Simulation summary

crystal & symmetry & system & method & remark & result & measured \\
\hline
MnAl$_2$O$_4$ & I4$_1$/amd & - & DFT-PBE & - & lattice parameter a 5.841 Å; lattice parameter c 8.259 Å & - \\
InAs & Cmc21 & under +1.2% of biaxial strain in the (11-20) plane & DFT-PBE & doubtful: the k-points may have missed a band edge, or a crossing of bands & calculated HOMO-LUMO energy gap ΔE$_{HL}$ 0.020 eV & - \\
rock-salt CaS & Fm$\bar{3}$m & point defect P$_\text{S}$, 12.5% P doping & DFT (r2SCAN) & - & calculated largest eigenvalue gap in the neighborhood of the Fermi level 1.891 eV; calculated HOMO-LUMO energy gap ΔE$_{HL}$ 0.000 eV & undoped CaS (Fm-3m): band gap = 4.5 eV \\
ordered MoSe$_{0.5}$Te$_{1.5}$ & P3m1 & neutral point defect V$_\text{Te}$ (site 3 of 3), relative to the pure elements, supercell of 24 atoms & rVV10 & - & formation enthalpy 2.60 eV & - \\
NbVO$_5$(010) & Cm & 7.4-Å-thick slab & hybrid DFT (HSE06) & - & calculated E$_{gap}$ 3.47 eV & - \\
ordered Hg$_{0.75}$Zn$_{0.25}$S & Amm2 & - & SevenNet-l3i5 (machine-learned potential) & - & average volume per atom 25.2 Å3/atom & - \\
Na$_2$LiN$_3$C$_3$O$_3$ & Cm & - & MACE-MPA-0 (machine-learned potential) & - & average volume per atom 14.3 Å3/atom & - \\
MgVPO6 & Cm & - & DFT (LDA) & - & E$_f$ -2.68 eV atom⁻¹ & - \\
MgI2 & - & sheet & HSE06+D3(BJ) & - & E$_{vac}$ − E$_{VBM}$ 7.14 eV & - \\
PbSiGe$_2$ & R3m & - & DFT-PBEsol & - & E$_f$ 0.23 eV atom⁻¹ & - \\
2H-WTe$_2$ & P6$_3$/mmc & - & HSE06@PBE & - & calculated E$_{gap}$ 1.17 eV & WTe2 (1T' monolayer, Pmn21): band gap = 0.06 eV (monolayer, film, ARPES) \\
La$_3$LuO$_6$(010) & Cm & 3.8-Å-thick slab & DFT (LDA) & - & E$_{vac}$ − E$_{VBM}$ 4.42 eV & - \\
AuCd-type MoIr(001) & - & 9.7-Å-thick slab & DFT-PBE & - & electronic DOS in a window of about ±0.2 eV centered on the Fermi energy 0.943 states/eV per atom & - \\
ordered In$_{0.5}$Al$_{0.25}$Ga$_{0.25}$P$_{0.75}$As$_{0.25}$ & Amm2 & neutral point defect V$_\text{P}$ (next to 1 Al, 1 Ga and 2 In), 32 atoms/cell & DFT (r2SCAN) & doubtful & total spin moment m$_s$ of the cell 0.331 μB; largest single-site spin moment (m$_{max}$) 0.050 μB & - \\
AlN & F-43m & (110) surface, 10.8 Å film & RPBE & - & E$_{vac}$ − E$_{VBM}$ 5.44 eV & AlN (P63mc): ionisation energy = 9.5 eV (air-exposed epitaxial film, unchanged after sputter and anneal, synchrotron ARUPS) \\
InS(010) & Pnnm & 21.4-Å-thick slab & DFT (r2SCAN) & - & workfunction 4.58 eV & - \\